{"formula": "A15 Mo3Ge", "sg": "Pm-3n", "xc": "LDA", "volume [Å³/atom]": 14}
{"formula": "InI", "sg": "Cmcm, orthorhombic", "case": "at 1 GPa", "experiment": "InI (Cmcm) at ambient pressure: volume 37.35 Å³/atom (diffraction)", "xc": "PBEsol", "volume [Å³/atom]": 33}
{"formula": "ScCuSn", "sg": "F-43m", "xc": "PET-OMAD-S (machine-learned potential)", "volume [Å³/atom]": 19}
{"formula": "Nb2C", "sg": "P-3m1", "case": "at 6 GPa", "xc": "PBE+rVV10L", "volume [Å³/atom]": 14}
{"formula": "zinc-blende CdS", "sg": "F-43m", "experiment": "volume 24.81 Å³/atom (diffraction)", "xc": "PBE", "volume [Å³/atom]": 26}
{"formula": "rhombohedral Sb", "sg": "R-3m", "experiment": "volume 29.96 Å³/atom (4 K, diffraction)", "xc": "PBEsol", "volume [Å³/atom]": 30}
{"formula": "Pt", "sg": "Fm-3m", "experiment": "volume 15.08 Å³/atom (diffraction)", "xc": "rev-vdW-DF2", "volume [Å³/atom]": 15}
{"formula": "SrCu₂Se₂", "sg": "I4/mmm, tetragonal", "xc": "PBEsol", "remark": "doubtful", "volume [Å³/atom]": 19}
{"formula": "Ru₂RhAg", "sg": "P3m1, trigonal", "xc": "PET-OMat-S (machine-learned potential)", "volume [Å³/atom]": 15}
{"formula": "Ni₃S₂", "sg": "R32, rhombohedral", "experiment": "volume 13.60 Å³/atom (diffraction)", "xc": "PBEsol", "volume [Å³/atom]": 13}
{"formula": "2H-SnS₂", "sg": "P3̄m1, trigonal", "case": "-0.5% biaxial strain in the (0001) plane", "xc": "PET-MAD-S 1.6+D3(BJ) (machine-learned potential)", "volume [Å³/atom]": 23}
{"formula": "MgZnSe2", "sg": "P3m1", "xc": "PET-MAD-S 1.6 (machine-learned potential)", "volume [Å³/atom]": 25}
{"formula": "NiCuAl₂", "sg": "P4/mmm, tetragonal", "xc": "PBE", "volume [Å³/atom]": 13}
{"formula": "TaRhW2", "sg": "P4/mmm", "xc": "PET-OMat-S (machine-learned potential)", "volume [Å³/atom]": 16}
{"formula": "Heusler LuCu₂In", "experiment": "volume 17.24 Å³/atom (diffraction)", "xc": "LDA", "volume [Å³/atom]": 16}
{"formula": "rock salt BaS", "case": "+1.5% biaxial strain in the (111) plane", "experiment": "unstrained BaS (Fm-3m): volume 32.58 Å³/atom (diffraction)", "xc": "PBE", "volume [Å³/atom]": 34}
{"formula": "RhCuAl2", "sg": "P3m1", "xc": "optB88-vdW", "volume [Å³/atom]": 14}
{"formula": "Ru₂Al₃", "sg": "I4/mmm, tetragonal", "xc": "PBE", "volume [Å³/atom]": 14}
{"formula": "InGaN₂", "sg": "R3m, rhombohedral", "case": "+0.5% uniaxial strain along [0001]", "xc": "PBE+D3", "volume [Å³/atom]": 14}
{"formula": "zinc-blende GaAs", "sg": "F-43m", "experiment": "volume 22.59 Å³/atom (diffraction)", "xc": "PBE", "volume [Å³/atom]": 24}
{"formula": "Sc₂GaN₃", "sg": "Immm, orthorhombic", "xc": "LDA", "volume [Å³/atom]": 10}
{"formula": "fluorite-type PtIn₂", "experiment": "volume 21.37 Å³/atom (diffraction)", "xc": "WC", "volume [Å³/atom]": 22}
{"formula": "Au5Pd", "sg": "R32", "xc": "r2SCAN+D3(BJ)-ATM+SOC", "volume [Å³/atom]": 17}
{"formula": "NiAs-type ScTe", "case": "+2.4% uniaxial strain along [0001]", "xc": "MACE-MPA-0 (machine-learned potential)", "volume [Å³/atom]": 26}
{"formula": "NbMo", "sg": "Cmme, orthorhombic", "xc": "r2SCAN", "volume [Å³/atom]": 17}
{"formula": "TaW", "sg": "P4/nmm, tetragonal", "xc": "PET-OMAD-S (machine-learned potential)", "volume [Å³/atom]": 17}
{"formula": "zinc-blende CdTe", "sg": "F-43m", "case": "+1.2% biaxial strain in the (001) plane", "experiment": "unstrained CdTe (F-43m): volume 34.01 Å³/atom (diffraction)", "xc": "PBE", "volume [Å³/atom]": 37}
{"formula": "InAl₂P₃", "sg": "P3m1, trigonal", "xc": "GFN1-xTB (tight binding)", "volume [Å³/atom]": 23}
{"formula": "rutile-type MgH₂", "experiment": "volume 10.27 Å³/atom (diffraction)", "xc": "AM05", "volume [Å³/atom]": 10}
{"formula": "zinc-blende SiGe", "sg": "F-43m", "case": "-1.6% biaxial strain in the (001) plane", "xc": "Tersoff (force field)", "volume [Å³/atom]": 21}
{"formula": "NiAl", "sg": "R3̄m, rhombohedral", "experiment": "NiAl (Pm-3m): volume 11.96 Å³/atom (diffraction)", "xc": "LDA", "volume [Å³/atom]": 11}
{"formula": "Ru₂TiAl", "sg": "P4/mmm, tetragonal", "xc": "MACE-MPA-0 (machine-learned potential)", "volume [Å³/atom]": 14}